1. merenskyite (PdTe2), at 1 GPa: GGA-PBEsol (remark: doubtful) average electron speed at the Fermi level 6.337 10⁵ m/s, enthalpy referenced to the pyrite-type polymorph -40.45 meV/atom
2. monoclinic ordered Si1.5Ge1.5N4 (Pm), -1.2% biaxial strain in the (001) plane: PBEsol+D3(BJ) calculated energy gap 3.24 eV
3. GaAlP2 (P3m1), at 2 GPa: GGA-PBE cell length a 3.852 Å, unit cell dimension c 6.340 Å, D_calc 3.233 g/cm3, average nearest-neighbor distance 2.363 Å, shortest bond length from Al to its first coordination sphere 2.359 Å, maximum first-shell bond length around aluminum 2.373 Å
4. orthorhombic FeCoB (Amm2), +1.5% uniaxial strain along [100]: GGA-PBE N(E) within ~0.4 eV of EF 0.881 states/eV per atom, spin polarization near EF -36.70 %, max. atomic spin moment ms 2.233 Bohr magnetons, energy difference ΔE with respect to the unstrained lattice 1.558 meV/atom, applied uniaxial stress (σ > 0 for tension) 4.023 GPa
5. tetragonal Ag2PdSnO4 (I-4m2): WC N(E) within ~0.2 eV of EF 0.312 states/eV per atom
6. Sn4GeSTe4 (R3m): PBEsol0 calculated Eg^dir 0.924 eV
7. triclinic Gd2NBr3 (P-1): PBE+U max. atomic spin moment ms 6.860 Bohr magnetons
8. CsSbP2O8 (P-3), -1.6% uniaxial strain along [0001]: HSE06@PBE calculated Eg^dir 5.166 eV
9. PdNi (R-3m), +2% biaxial strain in the (0001) plane: GGA-PBEsol cell length a 2.709 Å, unit cell dimension c 12.34 Å, D_calc 10.49 g/cm3, average nearest-neighbor distance 2.584 Å, shortest bond length from Pd to its first coordination sphere 2.584 Å, maximum first-shell bond length around palladium 2.709 Å
10. α-Zn3V2O8: mBJ hole conductivity effective mass (directional harmonic mean) 2.086 m0
11. hexagonal Bi2InGaO6 (P-6m2): SevenNet-0 (machine-learned potential) formation enthalpy -1.44 eV per atom
12. cubic perovskite SrFeO3 (Pm-3m), spins ferromagnetic: GGA-PBE net magnetization 0.70 μ_B/atom [observed: SrFeO3 (Pm-3m): saturation moment per atom 0.7 μB (in a saturating field, 4 K, pulsed-field magnetization along [111])]
13. orthorhombic ZrMoGeSi3 (Amm2), -2.25% uniaxial strain along [100]: GGA-PBEsol cell length a 4.541 Å, unit cell dimension b 4.699 Å, unit cell dimension c 8.355 Å, D_calc 6.410 g/cm3, average nearest-neighbor distance 2.648 Å, shortest bond length from Mo to its first coordination sphere 2.659 Å
14. tetragonal BaLaGaO4 (I4mm), +1.5% uniaxial strain along [001]: HSE06@PBE calculated energy gap 4.58 eV
15. orthorhombic InSb (Pmmn), -2.25% uniaxial strain along [100]: PBEsol+D3 N(E) within ~0.2 eV of EF 0.417 states/eV per atom
16. orthorhombic Ni3GeSi (Cmcm), +1.5% shear strain between [001] and [100]: GGA-PBEsol calculated energy gap 0.00 eV